{"formula": "chalcopyrite CdSb₂Sn", "xc": "HSE06+D3", "computed E_g (direct) [eV]": 0.41, "computed E_g (with SOC) [eV]": 0.18, "theoretical density [g/cm^3]": 5.95, "energy relative to competing phases [meV atom⁻¹]": 38}
{"formula": "YMoB4", "sg": "Pbam", "xc": "r²SCAN+rVV10", "computed E_g (direct) [eV]": 0.45, "measured": "band gap = 0.28 eV (resistivity vs temperature)"}
{"formula": "samarium neptunium oxide (Sm₆NpO₁₂)", "sg": "R-3, No. 148", "xc": "hybrid DFT (HSE06)", "remark": "4f levels left out", "computed E_g (direct) [eV]": 3.73}
{"formula": "LiBiO₃ (lithium bismuthate)", "sg": "Pccn, No. 56", "xc": "hybrid DFT (HSE06)", "computed E_g (direct) [eV]": 1.60, "measured": "optical gap = 1.8 eV (diffuse reflectance)"}
{"formula": "potassium cadmium arsenide (K₄CdAs₂)", "sg": "R-3m, No. 166", "xc": "DFT (r2SCAN)", "computed E_g (direct) [eV]": 1.06}
{"formula": "pyrochlore Lu₂O₇V₂", "xc": "hybrid DFT (HSE06)", "computed E_g (direct) [eV]": 2.47}
{"formula": "K₂N₂O₅", "sg": "P-1, No. 2", "xc": "hybrid DFT (HSE06)", "computed E_g (direct) [eV]": 4.42}
{"formula": "calcium-ferrite-type CaGa2O4", "sg": "Pnma", "xc": "hybrid DFT (HSE06)", "computed E_g (direct) [eV]": 5.18}
{"formula": "AgAlGeSe₄", "sg": "I-4, No. 82", "xc": "hybrid DFT (HSE06)", "computed E_g (direct) [eV]": 1.52}
{"formula": "Zn₂As₂O₇ (zinc pyroarsenate)", "sg": "C2/m, No. 12", "xc": "hybrid DFT (HSE06)", "computed E_g (direct) [eV]": 4.64, "computed E_g (with SOC) [eV]": 4.16}
{"formula": "magnesium cadmium telluride (Mg₂CdTe₃)", "sg": "Cc, No. 9", "xc": "hybrid DFT (HSE06)", "computed E_g (direct) [eV]": 2.65, "computed E_g (with SOC) [eV]": 2.36}
{"formula": "monoclinic NaSbS2", "sg": "C2/c", "xc": "hybrid DFT (HSE06)", "computed E_g (direct) [eV]": 1.59, "computed E_g (with SOC) [eV]": 1.51, "measured": "band gap = 1.73 eV (monoclinic, powder, 300 K, UV-Vis diffuse reflectance); NaSbS2 (alloy, Fm-3m): smallest direct gap = 2.0 eV (film, optical absorption)"}